Calculated properties

| Formula | Symmetry | System | Theory | Remark | Result | observed |
|---|---|---|---|---|---|---|
| InGa₃Al₂N₆ | C222 | - | GGA-PBEsol | without LO-TO splitting | highest optical phonon frequency at Γ 709 1/cm | - |
| Si₂H₂Cl₄ | P2₁/c | - | rVV10 | doubtful | directionally averaged hole effective mass (harmonic mean) 2.570 m_e | - |
| Sc₂AuS | Cmcm | - | PET-OMat-S (machine-learned potential) | without LO-TO splitting | highest optical phonon frequency at Γ 331 1/cm | - |
| NiRuF₆ | P312 | - | r²SCAN | - | lattice constant a 4.816 Å; lattice constant c 4.606 Å; theoretical density 4.914 g cm⁻³; mean nearest-neighbour (NN) spacing 1.942 Å; shortest center-to-vertex distance in the Ru coordination polyhedron 1.935 Å; distance from Ru to its farthest first-shell neighbor 1.935 Å | - |
| Cs2ZnI4 | P21/m | - | GGA-PBEsol | - | calculated E_g (direct) 3.064 eV | - |
| HfTiO₄ | P4/nmm | - | r²SCAN | - | enthalpy of formation -3.44 eV atom⁻¹ | HfTiO4 (orthorhombic alpha-PbO2 type, disordered, Pbcn): formation enthalpy = -2034 kJ/mol (powder, 298 K, oxide-melt solution calorimetry with tabulated oxide enthalpies) |
| Al₃NiPt | P3m1 | - | HSE06 | without LO-TO splitting | highest optical phonon frequency at Γ 383 1/cm | - |
| Pt₅Ag | P4/mmm | - | r²SCAN | - | enthalpy of formation 0.00 eV atom⁻¹ | - |
| Al₄Si₃GeO₁₄ | R3̄m | - | mBJ | - | calculated E_g (direct) 5.143 eV | - |
| Ti3Se5 | C2/c | - | r²SCAN | - | volume 20.9 A^3/atom | - |
| C₂₀H₁₄N₄ | P1̄ | under 6 GPa | HSE06+D3 | - | calculated E_g (direct) 2.580 eV | - |
| Cd₂PbSe₂Te | P3m1 | - | GGA-PBEsol | - | directionally averaged hole effective mass (harmonic mean) 0.406 m_e; median of the optical transition energies 3.603 eV | - |
| WMo2Ni2 | I4mm | -0.8% uniaxial strain along [001] | PET-MAD-S 1.6 (machine-learned potential) | - | strain energy per atom 0.978 meV/atom; stress along the uniaxial loading direction (positive for tension) -2.881 GPa | - |
| MgCu₂F₁₂ | P4̄m2 | under 1 GPa | r2SCAN+rVV10 | - | calculated band gap 0.42 eV | - |
| CaReSb₂ | P4/nmm | - | WC | - | calculated band gap 0.00 eV | - |
| Al5P2AsSb2 | I-4m2 | - | GGA-PBEsol | - | θ_D^el 364.6 K | - |
| CsICl₆ | R3̄ | - | PET-MAD-S 1.6 (machine-learned potential) | - | volume 32.1 A^3/atom | - |
| Co₃Ag₄Cu | P2/m | - | GGA-PBEsol | - | lattice constant a 4.734 Å; lattice parameter b 2.649 Å; lattice constant c 8.818 Å; theoretical density 10.11 g cm⁻³; mean nearest-neighbour (NN) spacing 2.573 Å; β (conventional cell) 93.58 degrees | - |
| double perovskite La₂ZnIrO₆ | - | under 7.5 GPa | optB88-vdW | - | DOS within ~0.4 eV of E_F 0.529 states/eV per atom; electron spin polarization in an energy window around E_F -26.40 %; largest local spin magnetic moment μ_spin 0.486 Bohr magnetons | La2ZnIrO6 (monoclinic double perovskite, P21/c) at ambient pressure: ordered moment = 0.87 μB (for Ir, 1.8 K, neutron powder diffraction) |
| FeCo₂Ni₉ | P4/mmm | under 8 GPa | PBEsol+SOC | - | magnetic moment 0.94 μB/atom | - |
| NbNi4Pd2Zn | P-4m2 | - | r²SCAN | - | volume 12.7 A^3/atom | - |
| Ru₉Mo | P6̄m2 | - | SevenNet-0 (machine-learned potential) | - | enthalpy of formation 0.04 eV atom⁻¹ | - |
| perovskite KNiF₃ | - | +0.75% biaxial strain parallel to (001) | GGA-PBEsol | doubtful | effective mass of electrons 2.23 m_e | - |
| GdCuO₂ | R3̄m | - | r²SCAN | - | magnetic moment 1.75 μB/atom | - |